Calculated properties

WNiP [P4/nmm]
functional: r²SCAN
calculated band gap: 0.00 eV

Tl₃InS₄ [P3̄m1, No. 164]
functional: r2SCAN+rVV10
density: 7.34 g/cm³
cohesive energy: 3.27 eV/atom

TlThF₅ [Cmcm, No. 63]
functional: r²SCAN
volume: 16.8 Å³ per atom

Li₂CdSn [Fm3̄m, No. 225]
functional: r²SCAN
volume: 18.6 Å³ per atom

Cs2SnAs2 [Ibam]
functional: the RPA on the volume (on PBEsol's orbitals)
volume by the RPA: 39.55 Å³ per atom
experiment: volume 39.40 Å³/atom (diffraction)

Tl₂NiMnCl₆ [P4/mmm, No. 123]
functional: r2SCAN+U
calculated band gap: 2.72 eV

KFe₂F₆ [P4/mmm, No. 123]
functional: r²SCAN
largest atomic moment: 3.72 μB
magnetisation: 0.00 T
size of the spin polarisation at Fermi level: 0.0 %
lead of parallel spins over the best other order: -91 meV per magnetic atom

LiCuO₂ [P2₁/c, No. 14]
functional: r²SCAN
density: 4.63 g/cm³
energy above competing phases: 57 meV/atom
cohesive energy: 4.01 eV/atom

(ClO₂F)(ClF₃) [P1, No. 1]
functional: r2SCAN+rVV10
density: 2.37 g/cm³
energy above competing phases: 15 meV/atom
cohesive energy: 1.99 eV/atom

LaMgSn [Pnma, No. 62], NM calculation
functional: r²SCAN
density: 5.49 g/cm³
cohesive energy: 3.66 eV/atom
states at Fermi level: 0.692 per eV per atom

HfPH [P6₃/mmc, No. 194]
functional: GGA-PBE
net moment: 0.00 μB per atom

Cs₂MgGeSe₄ [C2, No. 5]
functional: GGA-PBE
net moment: 0.00 μB per atom

MgCoSi₂O₆ [C2/c, No. 15]
functional: r2SCAN+U
net moment: 0.00 μB per atom

HfZr2Rh [I-42m]
functional: r²SCAN
net moment: 0.07 μB per atom

NaAlS₂ [R3̄m, No. 166]
functional: HSE
calculated least direct gap: 4.11 eV

RbLiHfF6 [Cmcm]
functional: r²SCAN
volume: 15.4 Å³ per atom